First-principles data

At the r²SCAN level, AlCdInO4 (R3m) shows a ρ of 6.176 g cm⁻³, an average nearest-neighbor distance of 1.993 Å, a unit-cell parameter a of 3.317 Å, a c of 26.94 Å and an avg. NN distance at the Al site (5 neighbors) of 1.894 Å.
At the r²SCAN level, hafnium tantalum silicide (Hf3TaSi8) (C222, #21) shows a ρ of 8.387 g cm⁻³, an average nearest-neighbor distance of 2.591 Å, a unit-cell parameter a of 8.511 Å, a lattice parameter b of 8.788 Å, a c of 4.982 Å and an avg. NN distance at the Hf site (10 neighbors) of 2.781 Å.
According to r²SCAN, Hg5Zn3S4Se4 (Cm, #8) has a ρ of 6.778 g cm⁻³, an average nearest-neighbor distance of 2.493 Å, a unit-cell parameter a of 27.39 Å, a lattice parameter b of 4.119 Å, a c of 7.165 Å and a conventional-cell β of 95.15 °.
According to PBEsol, intermetallic NaHg2 (Fd-3m, #227) has a ρ of 9.336 g cm⁻³, an average nearest-neighbor distance of 3.160 Å, a unit-cell parameter a of 8.451 Å and an avg. NN distance at the Hg site (6 neighbors) of 2.988 Å. Experiment gives NaHg2 (modified AlB2 type, P6/mmm) a density of 9.94 g/cm³.
At the LDA level, Al2SbAs (Pmn21, #31) shows a ρ of 4.086 g cm⁻³, an average nearest-neighbor distance of 2.494 Å, a unit-cell parameter a of 4.165 Å, a lattice parameter b of 8.348 Å, a c of 5.859 Å and an avg. NN distance at the Sb site (4 neighbors) of 2.633 Å.
According to r²SCAN, intermetallic Ca2La (Fd-3m, #227) has a ρ of 2.740 g cm⁻³, an average nearest-neighbor distance of 3.815 Å, a unit-cell parameter a of 10.20 Å and an avg. NN distance at the Ca site (6 neighbors) of 3.607 Å.
According to PBEsol, intermetallic FeCo3Pt2 (P3m1, #156) has a ρ of 13.87 g cm⁻³, an average nearest-neighbor distance of 2.502 Å, a unit-cell parameter a of 2.628 Å, a c of 24.92 Å and an avg. NN distance at the Pt site (12 neighbors) of 2.695 Å.
According to PBE, SbAlP2 (P-4m2, #115) has a ρ of 3.456 g cm⁻³, an average nearest-neighbor distance of 2.474 Å, a unit-cell parameter a of 4.016 Å, a c of 6.277 Å and an avg. NN distance at the Sb site (4 neighbors) of 2.725 Å.
According to PBEsol, zinc-blende SiGe (F-43m) (+0.5% biaxial strain in the (001) plane) has a ρ of 3.915 g cm⁻³, an average nearest-neighbor distance of 2.403 Å, a d_min(Ge–first shell) of 2.403 Å, a longest Ge–neighbour distance in the first coordination sphere of 2.403 Å and a strain component in the direction normal to (001) of -0.380 %.
At the PBE level, tungstic oxide (WO3) (Pm-3m, #221) shows a ρ of 6.831 g cm⁻³, an average nearest-neighbor distance of 1.917 Å, a unit-cell parameter a of 3.834 Å and a minimum distance from W to any other atom of 1.917 Å. When it is measured, a = 3.772 Å (powder). When WO3 (P21/c) is measured, the density is 7.16 g/cm³ (crystalline, approximate).
At the r²SCAN level, Y2MgP2Br2 (R3m, #160) shows a ρ of 3.503 g cm⁻³, an average nearest-neighbor distance of 2.623 Å, a unit-cell parameter a of 8.204 Å, a c of 20.68 Å and an average first-shell bond length around the Mg site of 2.484 Å.
According to rev-vdW-DF2, AlPN2 (Pmma, #51) has a ρ of 3.043 g cm⁻³, an average nearest-neighbor distance of 1.742 Å, a unit-cell parameter a of 5.695 Å, a lattice parameter b of 3.311 Å, a c of 4.976 Å and an avg. NN distance at the P site (3 neighbors) of 1.736 Å.
According to PBE, ruthenium vanadium tantalum oxide (RuV4TaO12) (Cmmm, #65) has a ρ of 5.989 g cm⁻³, an average nearest-neighbor distance of 1.918 Å, a unit-cell parameter a of 6.585 Å, a lattice parameter b of 6.594 Å, a c of 8.656 Å and an avg. NN distance at the Ru site (6 neighbors) of 2.021 Å.
At the PBEsol level, carbon (C) (Fd-3m, #227) shows a ρ of 3.544 g cm⁻³, an average nearest-neighbor distance of 1.540 Å, a unit-cell parameter a of 3.558 Å and an avg. NN distance at the C site (4 neighbors) of 1.540 Å. In the lab, C (Fd-3m) shows a density of 3.52 g/cm³ (diamond, natural) and a = 3.567 Å (diamond, 298 K, natural specimen, X-ray diffraction).
According to rev-vdW-DF2, W2Nb2STe7 (Cm, #8) has a ρ of 8.133 g cm⁻³, an average nearest-neighbor distance of 2.675 Å, a unit-cell parameter a of 28.23 Å, a lattice parameter b of 3.556 Å, a c of 6.162 Å and a conventional-cell β of 102.5 °.
At the PBEsol level, Mg4Se3Te (P3m1, #156) shows a ρ of 3.447 g cm⁻³, an average nearest-neighbor distance of 2.595 Å, a unit-cell parameter a of 4.304 Å, a c of 13.87 Å and an avg. NN distance at the Mg site (4 neighbors) of 2.627 Å.
According to PBE, SnO2 (P3221) has a ρ of 4.554 g cm⁻³, an average nearest-neighbor distance of 1.974 Å, a unit-cell parameter a of 5.457 Å, a c of 6.391 Å and an avg. NN distance at the Sn site (4 neighbors) of 1.978 Å. Measurements on SnO2 (cassiterite, P42/mnm) find a density of 6.993 g/cm³.
According to PBEsol, TaGe (F-43m) has a ρ of 8.726 g cm⁻³, an average nearest-neighbor distance of 2.502 Å, a unit-cell parameter a of 5.779 Å and an avg. NN distance at the Ta site (4 neighbors) of 2.502 Å.
At the PBE level, Na2ZnNbO4 (P-6m2) shows a ρ of 3.884 g cm⁻³, an average nearest-neighbor distance of 2.034 Å, a unit-cell parameter a of 3.547 Å, a c of 10.52 Å and an avg. NN distance at the Nb site (2 neighbors) of 1.896 Å.
According to PBEsol, potassium iron phosphide (KFe2P2) (I4/mmm, #139) has a ρ of 4.060 g cm⁻³, an average nearest-neighbor distance of 2.398 Å, a unit-cell parameter a of 3.749 Å, a c of 12.38 Å and an avg. NN distance at the P site (4 neighbors) of 2.166 Å.
At the r²SCAN level, ruthenium nickel silicide (RuNiSi4) (P4/mmm, #123) shows a ρ of 5.430 g cm⁻³, an average nearest-neighbor distance of 2.352 Å, a unit-cell parameter a of 3.835 Å, a c of 5.658 Å and an avg. NN distance at the Ru site (8 neighbors) of 2.431 Å.
According to PBEsol, ScPb2PSe6 (Fm-3m, #225) has a ρ of 6.573 g cm⁻³, an average nearest-neighbor distance of 2.634 Å, a unit-cell parameter a of 9.914 Å and an avg. NN distance at the Se site (2 neighbors) of 2.478 Å.
According to PBE+D3(BJ), CuAuClI (Pmm2) has a ρ of 6.758 g cm⁻³, an average nearest-neighbor distance of 2.488 Å, a unit-cell parameter a of 4.179 Å, a lattice parameter b of 4.222 Å, a c of 5.889 Å and an avg. NN distance at the Cu site (2 neighbors) of 2.360 Å.
At the r²SCAN+rVV10 level, ZrSnS4 (P2/m) shows a ρ of 4.042 g cm⁻³, an average nearest-neighbor distance of 2.556 Å, a unit-cell parameter a of 5.922 Å, a lattice parameter b of 3.656 Å, a c of 6.419 Å and a conventional-cell β of 91.56 °.